DFT results

When Ag₃SeH (Pm-3m, cubic) is calculated with PBEsol, the formation energy is 0.11 eV per atom. We ran r2SCAN+D4 on C₁₂H₁₂S₄ (P2₁/c, monoclinic) (pressure: 3 GPa) and found that its mean electron effective mass is 6.29 electron masses. We ran RPA@r2SCAN on intermetallic WAu₅ (P-62m, hexagonal) and found that its formation energy is 0.32 eV per atom. When scandium copper germanide (Sc₂Cu₆Ge) (C2/m, monoclinic) is calculated with AM05, the theoretical band gap is 0.00 eV. We ran BEEF-vdW on intermetallic Zr₂FeRh (Cmmm, orthorhombic) and found that its density of states within about 0.2 eV of the Fermi level is 0.684 states/eV per atom, its spin polarisation near the Fermi level is 32.45 % and its largest spin moment on one atom is 1.289 μB. When potassium indium sulfide (KInS₂) (Pna2₁, orthorhombic) (-1% (100) biaxial strain) is calculated with r2SCAN, the theoretical band gap is 2.65 eV. We ran r2SCAN on Ga₄SbAs₃ (P6₃mc, hexagonal) (using the Ga₄SbP₃ cell parameters) and found that its bulk modulus is 98 GPa. When Li3La3Pd2PtSi3 (Imm2) (on the lattice of Li3Sc3Pd2PtSi3) is calculated with revTPSS, the theoretical smallest direct gap is 0.389 eV. We ran PBEsol on strontium calcium iron nitride (SrCaFeN₂) (C2/m, monoclinic) and found that its volume is 17.0 Å³ per atom. We ran r2SCAN+D4 on α-Li₃N (+1% (0001) biaxial strain) (remark: without LO-TO splitting) and found that its highest zone-center phonon frequency is 695 cm⁻¹. When ZrPo (P6₃/mmc, hexagonal) is calculated with r2SCAN, the volume is 26.2 Å³ per atom. When ZrPo (P63/mmc) is measured, the volume is 24.30 Å³/atom (diffraction). When tetragonal SnTiO₃ (P4mm, tetragonal) is calculated with SevenNet-l3i5+D3(BJ) (machine-learned potential) (remark: without LO-TO splitting), the highest zone-center phonon frequency is 795 cm⁻¹. In experiments on SnTiO3 (R-3), the highest zone-centre phonon is 706 cm⁻¹ (powder, 300 K, Raman).